{"compound": "SrCa2F6", "space_group": "P-3m1", "system": "ion: Mn2+", "method": "a hybrid's calculation of manganese's light (HSE06 ΔSCF on r2SCAN+U's structure, scaled to measurement)", "Eem(Mn²⁺) [eV]": 2.49}
{"compound": "Nb4C5", "space_group": "P4/mmm", "method": "r²SCAN", "formation energy per atom [eV/atom]": -0.2}
{"compound": "Ti4Cd2C3", "space_group": "P-3m1", "method": "r²SCAN", "theoretical density [g/cm3]": 6.21, "decomposition energy (negative if stable) [meV atom⁻¹]": -4, "cohesive energy [eV/atom]": 5.61, "DOS at the Fermi level [per eV per atom]": 0.23}
{"compound": "Nb2Si", "space_group": "Fddd", "method": "r²SCAN", "compression modulus [GPa]": 201}
{"compound": "Li2CuGa4(111) slab", "space_group": "P4/mmm", "method": "r²SCAN", "surface energy [J m⁻²]": 0.7}
{"compound": "thallium tungstate (Tl2WO4)", "space_group": "Fddd", "experiment": "Tl2WO4 (hexagonal): density 7.854 g/cm³", "method": "r2SCAN+rVV10", "theoretical density [g/cm3]": 7.76, "decomposition energy (negative if stable) [meV atom⁻¹]": 27, "cohesive energy [eV/atom]": 5.21}
{"compound": "BaSrZr8Tc6Bi2", "space_group": "Pmma", "method": "r²SCAN", "surface energy of the most stable facet and termination [J m⁻²]": 0.27}
{"compound": "MoMn2FeSn8", "space_group": "P422", "method": "r²SCAN", "shear elastic modulus [GPa]": 46, "Young's modulus of elasticity [GPa]": 113}